{"compound": "NbPt2Al5", "space_group": "I4/mmm", "method": "MACE-MPA-0 (machine-learned potential)", "formation energy per atom [eV/atom]": -0.68}
{"compound": "In4AlN3As2", "space_group": "Cm", "system": "-1% uniaxial strain along [010]", "method": "PET-OMat-S (machine-learned potential)", "volume [Å³ per atom]": 19.0}
{"compound": "BaEuIrZn6", "space_group": "P3m1", "method": "DFT-r2SCAN", "formation energy per atom [eV/atom]": -0.23}
{"compound": "CeScNi2Bi2", "space_group": "P-4m2", "method": "PET-OMat-S (machine-learned potential)", "remark": "without LO-TO splitting", "highest optical phonon frequency at Γ [1/cm]": 178}
{"compound": "C30H12O4", "space_group": "P-1", "system": "pressure: 2 GPa", "method": "HSE06+D3", "calculated direct gap E_g,dir [eV]": 2.005, "harmonic mean of the directional hole effective masses [m₀]": 1.454, "expt.": "C30H12O4 (P-1): optical gap = 2.2 eV (film, UV-vis absorption onset)"}
{"compound": "α-O", "space_group": "C2/m", "system": "started as C2/c", "method": "DFT-r2SCAN", "maximum local spin moment [μB]": 0.829}
{"compound": "Na4Ba2SrCaBi4", "space_group": "C2/m", "method": "DFT-r2SCAN", "harmonic mean of the directional hole effective masses [m₀]": 0.134}
{"compound": "Li2Ti3TaO8", "space_group": "P4_332", "method": "DFT-r2SCAN", "formation energy per atom [eV/atom]": -2.96}
{"compound": "Y5Zr3N8", "space_group": "R-3m", "method": "DFT-PBEsol", "electronic density of states near the Fermi level (within about 0.4 eV) [states/eV per atom]": 0.210, "VRH shear modulus G [GPa]": 152.6, "polycrystalline Young's modulus (Hill) [GPa]": 367.8, "elastic stiffness constant C11 [GPa]": 404.8, "elastic stiffness constant C12 [GPa]": 102.1, "elastic stiffness constant C13 [GPa]": 115.0}
{"compound": "CoCuO4", "space_group": "I41md", "system": "at 4 GPa", "method": "DFT-PBEsol", "electronic density of states near the Fermi level (within about 0.4 eV) [states/eV per atom]": 0.682, "spin polarization near the Fermi level [%]": -19.41, "maximum local spin moment [μB]": 0.889}
{"compound": "Mg4CdBeS6", "space_group": "P2/m", "method": "MACE-MPA-0 (machine-learned potential)", "VRH shear modulus G [GPa]": 30.30, "polycrystalline Young's modulus (Hill) [GPa]": 70.47, "Poisson's ratio (Hill)": 0.163, "polycrystalline longitudinal elastic wave velocity v_l [km/s]": 4.870, "v_t (polycrystal) [km/s]": 3.091, "elastic Debye temperature θ_D [K]": 386.6}
{"compound": "In3AuAl3Ge2", "space_group": "P-62m", "system": "+2.4% (10-10) biaxial strain", "method": "MACE-MPA-0 (machine-learned potential)", "energy relative to the unstrained structure [meV atom⁻¹]": 3.625, "average in-plane stress (tensile positive) [GPa]": 1.163}
{"compound": "In3S4", "space_group": "Cmmm", "system": "-2% uniaxial strain along [010]", "method": "vdW-DF-cx", "electronic density of states near the Fermi level (within about 0.2 eV) [states/eV per atom]": 0.139, "σ (uniaxial, tension positive) [GPa]": -2.271}
{"compound": "MgCdZn2O4", "space_group": "Pm", "system": "-1% (010) biaxial strain", "method": "DFT-PBEsol", "remark": "doubtful: the k-mesh, or the interpolation on it, may be too coarse", "average high-frequency dielectric constant": 5.081}
{"compound": "Ni2AgCu5", "space_group": "C2/m", "system": "uniaxial [001] strain of +3%", "method": "DFT-r2SCAN", "magnetic moment per atom [μ_B/atom]": 0.09}
{"compound": "Ba2TaO4", "space_group": "I4/mmm", "system": "+0.8% uniaxial strain along [001]", "method": "DFT-r2SCAN", "mean lateral strain ε_lat [%]": -0.171}